We ran r²SCAN on Sr2PtO2F2 (space group I4/mmm) and found that its V/N is 15.2 Å^3/atom.

When CrCo$_5$ (space group P4/mmm, tetragonal) is calculated with r²SCAN (remark: doubtful), the E$_f$ is 0.11 eV atom⁻¹.

When Mn$_3$CoFe$_6$Ni$_6$ (space group I4mm, tetragonal) (uniaxially strained by +3% along [001], zero transverse strain) is calculated with PBEsol, the mean density of states in a window of roughly ±0.4 eV centred on E$_F$ is 1.193 states/eV per atom, the spin polarization around the Fermi energy is 6.19 %, the largest single-site spin moment (m$_{max}$) is 3.058 μB, the energy relative to the unstrained structure is 7.797 meV atom⁻¹ and the longitudinal stress in uniaxial tension (+) or compression (−) is 7.769 GPa.

When C$_2$H$_4$N$_2$NiSe$_4$ (space group P2$_1$/c, monoclinic) is calculated with rVV10, the calculated lowest direct band-gap energy E$_{dir}$ is 0.928 eV.

When RuNi$_5$Cu$_2$ (space group P-6m2, hexagonal) is calculated with r²SCAN, the V/N is 11.4 Å^3/atom.

In the lab, In3AlP4 (alloy, P63mc) shows a band gap of 2.05 eV (nanostructure, 300 K, cathodoluminescence). We ran BLYP+D3 on In3AlP4 (space group Cm) and found that its calculated VBM–CBM gap is 0.86 eV.

We ran r²SCAN on VFe3 (space group I4/mmm) (remark: doubtful) and found that its V/N is 12.2 Å^3/atom.

When Fe$_3$CoNi$_4$ (space group C2/m, monoclinic) is calculated with EAM (force field), the V/N is 11.2 Å^3/atom.

When TiNi2Zn3 (space group P4/mmm) is calculated with r2SCAN-L, the mean density of states in a window of roughly ±0.2 eV centred on E$_F$ is 0.711 states/eV per atom.

When In$_5$N$_4$P (space group R3m, rhombohedral) is calculated with r²SCAN, the a is 3.639 Å, the unit-cell edge length c is 45.48 Å, the mass density is 6.315 g/cm3 and the average distance from each atom to its closest neighbor is 2.199 Å.

We ran HSE06 on MgPb$_4$SSe$_4$ (space group I4/m, tetragonal) (under biaxial strain of +0.5% in the (001) plane) and found that its electron band mass is 0.21 m0.

We ran LDA on PuSbTe (space group P4/nmm, tetragonal) and found that its net magnetic moment μ is 1.62 Bohr magnetons per atom.

When Mg6Pd2AlGa (space group Pmm2) (-0.5% uniaxial strain along [010]) is calculated with r²SCAN, the maximum distance from Ga to its first-shell neighbors is 3.001 Å and the strain averaged over the two transverse directions is 0.103 %.

We ran PET-OMAD-S (machine-learned potential) on Pd$_7$Ag (space group Fm-3m, cubic) and found that its polycrystalline longitudinal elastic wave velocity v$_l$ is 4.450 km/s, its transverse sound velocity v$_t$ of the polycrystalline aggregate is 1.796 km/s and its Debye temperature Θ$_D$ from the average sound velocity is 247.0 K.

We ran TPSS on LiCuZnHfS$_4$ (space group P222, orthorhombic) (-1% uniaxial strain parallel to [010]) and found that its hole eff. mass (directional harmonic avg.) is 1.472 m0.

When TaPd$_3$ (space group Pmmn, orthorhombic) is calculated with PET-OMat-S (machine-learned potential), the B$_0$ is 209 GPa.

We ran SCAN0 on Ag2GeTe3 (space group Cmc21) (-4.5% biaxial strain in the (100) plane, other dimensions held) and found that its calculated lowest direct band-gap energy E$_{dir}$ is 1.624 eV.

We ran PBEsol on lanthanum hafnate (space group C2/m, monoclinic) and found that its V/N is 17.7 Å^3/atom.

We ran rVV10 on CH$_3$F$_2$NOS (space group P-1, triclinic) (at 1 GPa) and found that its V/N is 10.4 Å^3/atom.

When Sr2MgSe3 (space group Immm) is calculated with WC, the calculated lowest direct band-gap energy E$_{dir}$ is 2.021 eV.

When pyrochlore Lu$_2$Pt$_2$O$_7$ is calculated with MVS, the calculated VBM–CBM gap is 2.45 eV.

When Ba$_6$MgLi (space group I4/mmm, tetragonal) is calculated with HSE06, the V/N is 55.6 Å^3/atom.

When InAg$_2$Sb (space group P4/mmm, tetragonal) is calculated with r²SCAN, the mean density of states in a window of roughly ±0.2 eV centred on E$_F$ is 0.428 states/eV per atom and the average v$_F$ is 9.135 10⁵ m/s.

When Hf2Zr2Se7Te (space group Cm) (at 6 GPa) is calculated with vdW-DF-cx, the mean density of states in a window of roughly ±0.4 eV centred on E$_F$ is 0.187 states/eV per atom.

When CaIn2Sb (space group P4/mmm) (at 1.5 GPa) is calculated with HISS, the mean density of states in a window of roughly ±0.2 eV centred on E$_F$ is 0.393 states/eV per atom and the average v$_F$ is 7.984 10⁵ m/s.

We ran PBEsol+SOC on UCoAl (space group P-62m, hexagonal) and found that its net magnetic moment μ is 0.29 Bohr magnetons per atom.

When Ag$_2$FeSiS$_4$ (space group Pc, monoclinic) (up-up-down-down spin configuration) is calculated with PBEsol, the mean density of states in a window of roughly ±0.4 eV centred on E$_F$ is 0.330 states/eV per atom, the largest single-site spin moment (m$_{max}$) is 3.094 μB and the energy difference E − E(ferromagnetic start) is -11.90 meV per Fe atom.

We ran r²SCAN on Sr$_2$CoGe (space group R3m, rhombohedral) (-2% uniaxial strain parallel to [0001]) and found that its V/N is 30.3 Å^3/atom.

We ran HSE06 on Pt$_2$AgAuGa$_4$ (space group Pm, monoclinic) (under biaxial strain of +2% in the (010) plane) and found that its V/N is 16.9 Å^3/atom.

We ran MACE-MPA-0+D3(BJ) (machine-learned potential) on YSiTe$_3$ (space group P-31m, trigonal) and found that its E$_f$ is -0.74 eV atom⁻¹.

We ran PBEsol on V$_3$Si$_4$C$_7$ (space group R3m, rhombohedral) (at 7.5 GPa) and found that its V/N is 10.4 Å^3/atom.

When TiMnPtIn (space group F-43m, cubic) is calculated with WC (remark: doubtful), the net magnetic moment μ is 0.66 Bohr magnetons per atom.